DFT results

Gd3O3N (space group P-31m)
functional: r2SCAN
B0: 119 GPa

HgTaHS2 (space group P-6m2)
functional: r2SCAN+rVV10
G: 23 GPa
elastic modulus (E): 59 GPa

Be2Si5N8 (space group Pmn2_1)
functional: r2SCAN
magnetic moment per atom: 0.00 μB per atom

Cs6TlGaSb4 (space group P-1)
functional: r2SCAN
cell volume per atom: 50.8 Å³ per atom

GeSe (space group R-3m)
functional: HSE06
calculated VBM–CBM gap: 0.11 eV
experiment: GeSe (Pnma): band gap = 1.2 eV (optical)

LiNbB4 (space group Immm)
functional: PBEsol
ΔEf: -0.45 eV/atom

MnF3 (manganese(III) fluoride) (space group R-3c)
functional: r2SCAN
ΔEf: -2.84 eV/atom
experiment: MnF3 (C2/c): formation enthalpy = -256 kcal/mol (298 K, mass spectrometry and calorimetry)

Sr2PdO3 (space group Immm), (001) surface plane
functional: r2SCAN+rVV10
valence band maximum below the vacuum level: 3.01 eV

NiTi2O5 (space group Cmcm)
functional: r2SCAN
ΔEf: -2.76 eV/atom

Ni3Sc12N12H2 (space group Immm)
functional: r2SCAN
ΔEf: -1.77 eV/atom

Ni3SeS2 (space group Imm2)
functional: r2SCAN, from the Fermi surface
⟨ħω_p⟩: 3.90 eV

TiVO4 (space group Pc)
functional: r2SCAN+U
calculated lowest direct bandgap: 1.33 eV

Mo3Si4As4Se2S6 (space group Cm)
functional: r2SCAN
static dielectric constant: 10.9

RbHgZnF6 (space group P4_2/mmc)
functional: r2SCAN
calculated VBM–CBM gap: 0.00 eV

MgGeAs2 (space group Pna21), (120) surface
functional: r2SCAN
E_surf: 0.59 J/m²

KCo2Ge2 (space group I4/mmm)
functional: r2SCAN
largest atomic magnetic moment: 0.73 μB
Js: 0.00 T
abs(P(EF)): 0.00 %
FM stabilisation energy against the most favourable competing order: -5 meV per magnetic atom

YWN3 (space group C2/c)
functional: HSE06
remark: without LO-TO splitting
top zone-centre optical mode: 1074 1/cm

Ti4V4Fe15Si9 (space group F-43m)
functional: r2SCAN
largest atomic magnetic moment: 1.41 μB
Js: 0.03 T
abs(P(EF)): 2 %

cubic thulium dihydride, (331) surface plane
functional: PBEsol
WF: 2.26 eV

Os11IrSi12 (space group P4/mmm)
functional: r2SCAN
calculated VBM–CBM gap: 0.00 eV

Bi4CuRh4SnIr3Te3Se8 (space group R3)
functional: r2SCAN+rVV10
ΔEf: -0.42 eV/atom

Ni3Hf7S14 (space group P-3)
functional: PBEsol
ΔEf: -1.41 eV/atom

MoC (molybdenum monocarbide) (space group I4_1md)
functional: r2SCAN
B0: 367 GPa

HgCd4Te5 (space group R3m)
functional: r2SCAN
electron-phonon coupling strength calculated with r2SCAN at a hole concentration of 0.1 per atom: 0.24
ω_log (r2SCAN, 0.1 holes/atom): 5.3 meV
superconducting Tc from an anisotropic r2SCAN calculation at a hole concentration of 0.1 per atom: 0.0 K
superconducting critical temperature Tc at a hole concentration of 0.1 per atom in r2SCAN: 0.0 K